BaFe2P2 (I4/mmm): theory against experiment

Lattice constant a. Calculations give 3.774 Å with GGA-PBEsol. Measurements give 3.84 Å (diffraction) and 3.844 Å (single crystal, single-crystal X-ray diffraction).

Volume. Calculations give 17.97 Å³/atom with PET-MAD-S 1.6 (machine-learned potential), 17.26 Å³/atom with PET-OMAD-S (machine-learned potential), 18.1 Å³/atom with PET-OMat-S (machine-learned potential), 18.43 Å³/atom with RPBE, 18.04 Å³/atom with SevenNet-0 (machine-learned potential), 19.29 Å³/atom with r²SCAN, 18.1 Å³/atom with SevenNet-l3i5 (machine-learned potential), 17.2 Å³/atom with GGA-PBEsol, 18.37 Å³/atom with revPBE, 16.91 Å³/atom with DFT-LDA, 17.93 Å³/atom with GGA-PBE and 17.95 Å³/atom with rev-vdW-DF2. Experiment gives 18.35 Å³/atom (diffraction).

Lattice constant c. Calculations give 12.07 Å with GGA-PBEsol. In the lab it is 12.442 Å.